Simulation summary

Calculations on NaCl-type thulium arsenide with vdW-DF2 yield an a-axis lattice constant of 5.880 Å. In the lab, it shows a = 5.711 Å (NaCl type).
Calculations on orthorhombic ruthenium sesquisilicide with PBE yield an a-axis lattice constant of 11.130 Å, a b-axis lattice constant of 9.003 Å and a c-axis length of 5.567 Å. Experimentally, Ru2Si3 (Pbcn) has a = 10.991, b = 8.905, c = 5.495 Å (diffraction, on the paper's own axes).
Calculations on alpha-IrV (Cmmm, no. 65) with r2SCAN yield an a-axis lattice constant of 5.756 Å, a b-axis lattice constant of 6.743 Å and a c-axis length of 2.814 Å. Experimentally, it has a = 5.791, b = 6.756, c = 2.796 Å (diffraction, on the paper's own axes).
Calculations on SrMn2As2 (P-3m1) with HSEsol yield an a-axis lattice constant of 4.293 Å and a c-axis length of 7.233 Å. Experiment gives it a = 4.306, c = 7.315 Å (X-ray diffraction).
Calculations on sulvanite Cu3NbS4 (P-43m) with r2SCAN+D3 yield an a-axis lattice constant of 5.430 Å. In experiments on it, a = 5.5 Å (X-ray diffraction).
With vdW-DF-cx, we obtain for hexagonal Laves phase Al₂Hf an a-axis lattice constant of 5.223 Å and a c-axis length of 8.647 Å. When Al2Hf (P63/mmc) is measured, a = 5.23, c = 8.651 Å (Zn2Mg type).
With revPBE, we obtain for monoclinic calcium pyrotantalate (C2, no. 5) an a-axis lattice constant of 12.908 Å, a b-axis lattice constant of 7.498 Å, a c-axis length of 43.241 Å and a β of 95.69 °.
With vdW-DF3-opt2, we obtain for zinc-blende cadmium sulfide an a-axis lattice constant of 5.866 Å. Experiment gives it a = 5.818 Å.
Calculations on CsCl-type cobalt aluminide with r2SCAN+D4 yield an a-axis lattice constant of 2.824 Å. In the lab, it shows a = 2.86 Å.
Calculations on low-temperature germanium disulfide (Fdd2, no. 43) with vdW-DF3-opt2 yield an a-axis lattice constant of 11.813 Å, a b-axis lattice constant of 22.574 Å and a c-axis length of 6.813 Å. Experiment gives it a = 11.66, b = 22.34, c = 6.86 Å (diffraction, on the paper's own axes).
With PBE+D3, we obtain for vuorelainenite (V₂MnO₄) (remark: D3 may have made this false) an a-axis lattice constant of 8.395 Å. When it is measured, a = 8.51 Å (spinel).
Calculations on Mn₂Ta Laves phase with revPBE yield an a-axis lattice constant of 4.836 Å and a c-axis length of 7.970 Å. As measured, Mn2Ta (P63/mmc) has a = 4.864, c = 7.943 Å (C14).
Calculations on C15 Al₂Sc with LAK yield an a-axis lattice constant of 7.571 Å. Measurements on Al2Sc (Fd-3m) find a = 7.58 Å (powder XRD).
With BEEF-vdW, we obtain for cubic calcium zirconate an a-axis lattice constant of 4.147 Å. Experiment gives it a = 4.02 Å (diffraction).
Calculations on rock-salt calcium telluride (Fm3̄m, no. 225) with r2SCAN+D3 yield an a-axis lattice constant of 6.336 Å. Experimentally, CaTe (Fm-3m) has a = 6.348 Å (rock-salt).
Calculations on A15 V3Sn (Pm-3n) with RPBE yield an a-axis lattice constant of 5.000 Å. Measurements on it find a = 4.96 Å (X-ray diffraction).